First-principles data

formula  symmetry  case  theory  remark  result  experimental value
YScSi  I4/mmm  -  PET-OMat-S (machine-learned potential)  -  compression modulus 70 GPa  -
In2GaAlN4  P3m1  under biaxial strain of +0.8% in the (0001) plane  DFT (PBEsol)  -  calculated bandgap 0.5 eV  -
HfTi3AlN3  P-6m2  -  DFT (PBEsol)  -  cell parameter a 3.029 angstrom; c lattice constant 23.54 angstrom; density ρ 6.944 g/cm^3; mean distance to the closest neighbouring atom 2.196 angstrom; minimum first-shell distance around Hf 2.190 angstrom; largest Hf–ligand distance in the first coordination shell 2.213 angstrom  -
Ca2SrSnF8  P4mm  -  PBE+D3  -  average volume per atom 16 A^3/atom  -
Pb6SnS7  R-3  uniaxially strained by -1% along [11-20]  DFT (PBE)  -  average volume per atom 27 A^3/atom  -
Pd2RuNiGe2  P-6m2  -  DFT (PBEsol)  -  enthalpy of formation -0.3 eV/atom  -
TiVO4  I4_1md  -  PBE+U  -  magnetic moment 0.2 μ_B/atom  -
ordered Sn0.5Si0.5O2  Cmmm  with the lattice vectors of GeSiO4  PBE0  -  calculated smallest direct gap 6.785 eV  -
spinel magnesium orthosilicate  -  under biaxial strain of -3% in the (001) plane  DFT (PBEsol)  -  average volume per atom 9 A^3/atom  unstrained Mg2SiO4 (Fd-3m): volume 9.36 Å³/atom (diffraction)
B2 MgAu  -  -  PET-MAD-S 1.6 (machine-learned potential)  -  average volume per atom 18 A^3/atom  volume 17.48 Å³/atom (diffraction)
C7Sn  Cm  -  r2SCAN meta-GGA  doubtful: it includes the strain energy of another functional's geometry  enthalpy of formation 0.7 eV/atom  -
cesium hexachlorotitanate  Fm-3m  under an applied pressure of 6 GPa  DFT (PBE)  -  average electron effective mass 1.96 m₀  -